Within r²SCAN+rVV10, Cd₂AlAsS₂ in Pmn2₁, no. 31 is found to have an average volume per atom of 24.0 Å^3/atom.
Experimentally, YNbO4 (C2/c) has a volume of 12.22 Å³/atom (diffraction). Within r²SCAN, tetragonal YNbO₄ in I4₁/a, no. 88 is found to have an average volume per atom of 12.4 Å^3/atom.
Within r²SCAN+rVV10, MoMn₃AlAs₄ in P2₁/m, no. 11 is found to have an average volume per atom of 17.3 Å^3/atom.
Hf4Zr3N in P6322 was studied in r²SCAN, where its average volume per atom equals 20.4 Å^3/atom.
TiGeRuO₆ in Pc, no. 7 was studied in r²SCAN, where its average volume per atom equals 10.1 Å^3/atom.
Within r²SCAN, KSr₇Ti₅V₃N₁₆ in P4mm, no. 99 is found to have an average volume per atom of 14.2 Å^3/atom.
MnBe₃ in R3̄m, no. 166 was studied in r²SCAN, where its average volume per atom equals 9.3 Å^3/atom.
SrCaSc₂O₅ in C2/m, no. 12 was studied in r²SCAN, where its average volume per atom equals 12.8 Å^3/atom.